Calculated properties

PbSn4GeSi2 (No. 8), biaxial ε∥ = +3%, (001) plane / r²SCAN / lowest optical phonon at the zone centre (negative if imaginary) 28.90 cm⁻¹
AgHg2GaTe4 (I-42m), +2.4% biaxial strain in the (001) plane, other dimensions held / GGA-PBEsol / energy relative to the unstrained cell 10.47 meV/atom / mean in-plane stress, positive in tension 2.063 GPa
TiSi2C3 (No. 156), at 10 gigapascals / r²SCAN / change in volume -4.423 %
CuGeP2 (No. 122) / GGA-PBEsol / density of states within about 0.2 eV of the Fermi level 0.484 states/eV per atom
ZnGa2SeSTe2 (P1), -3% biaxial strain in the (100) plane / DFT-LDA / calculated band gap 1.2 eV
Al5N2As3 (No. 160) / HSE03 / volume 17 Å³ per atom
bismuth metasilicate (No. 36), shear strain of +2.4% between the [001] and [010] directions / r²SCAN / mean distance to the nearest neighbour 1.892 Å / shortest distance from Bi to its first shell of neighbours 2.159 Å / longest distance from Bi to its first shell of neighbours 2.599 Å
Ga3BiTe6 (No. 160), with the lattice vectors of BiSb3Te6 / r2SCAN+rVV10 (remark: without LO-TO splitting) / highest zone-center phonon frequency 166 cm⁻¹
BaIr2Cd (R-3m) / r²SCAN / volume 26 Å³ per atom
cubic strontium titanate (No. 221) / MACE-MPA-0+D3(BJ) (machine-learned potential) / volume 12 Å³ per atom [experimental value: volume 11.85 Å³/atom (diffraction)]
CoHfP (No. 187) / GGA-PBEsol / elastic Debye temperature 395.9 K
Pb3ZnS4 (No. 12) / r²SCAN (remark: doubtful: it relaxed to a cell whose proportions differ from the given one's by over 8%) / mean electron effective mass 0.24 electron masses
Ga2Se2Te (No. 109) / PET-MAD-S 1.6 (machine-learned potential) / lowest optical phonon at the zone centre (negative if imaginary) 49.55 cm⁻¹
MoNbHfN3 (No. 149) / GGA-PBEsol / elastic constant C33 771.7 GPa / elastic constant C44 265.1 GPa / Poisson's ratio (Hill average) 0.236 / longitudinal speed of sound in a polycrystal 7.480 km/s / transverse speed of sound in a polycrystal 4.398 km/s / elastic Debye temperature 659.2 K
ZnMgCa4P2As2 (No. 8) / GGA-PBEsol / hole mass (harmonic mean over directions) 0.457 m_e / shear modulus (Hill average) 33.30 GPa / Young's modulus (Hill average) 82.50 GPa / highest zone-centre vibration of the computed cell 369.6 cm⁻¹ / energy of mixing from Ca2MgPAs and Ca2ZnPAs in the Cmc21 structure 4.277 meV/atom / Poisson's ratio (Hill average) 0.239
MgPd5 (P-62m) / r²SCAN / density 10.18 g/cm³ / mean distance to the nearest neighbour 2.771 Å / lattice constant a 4.813 Å / lattice constant c 4.524 Å / mean distance from the Mg site to its 12 nearest neighbours 2.780 Å
Zn2Hg2Se3Te (No. 115) / DFT-LDA / lowest optical phonon at the zone centre (negative if imaginary) 14.95 cm⁻¹
wurtzite indium antimonide, biaxial ε∥ = -3%, (0001) plane / WC / calculated band gap 0.0 eV [experimental value: unstrained InSb (zincblende, F-43m): band gap 0.17 eV (300 K)]
SnRbCsBrCl3I2 (No. 5) / SevenNet-0 (machine-learned potential) / volume 40 Å³ per atom
Zn3Ca2O5 (No. 166) / GGA-PBEsol / formation energy -2.0 eV per atom
Zn2CuBS4 (No. 82) / GGA-PBEsol / mean electron effective mass 0.23 electron masses
Al2GaScN4 (No. 111), biaxial ε∥ = +1%, (001) plane / r²SCAN / lowest optical phonon at the zone centre (negative if imaginary) 216.6 cm⁻¹ / mean lattice thermal conductivity at 300 K 68.63 W/(m K) / lattice thermal conductivity across the c axis at 300 K 69.70 W/(m K) / lattice thermal conductivity along the c axis at 300 K 66.50 W/(m K) / mean lattice thermal conductivity at 300 K with a single isotope of each element 70.25 W/(m K)
GaPdPtMg (No. 47) / optB88-vdW / density of states within about 0.2 eV of the Fermi level 0.382 states/eV per atom / mean Fermi velocity 6.997 10⁵ m/s
Bi4InTl3Ba4 (No. 8) / r²SCAN / calculated band gap 0.9 eV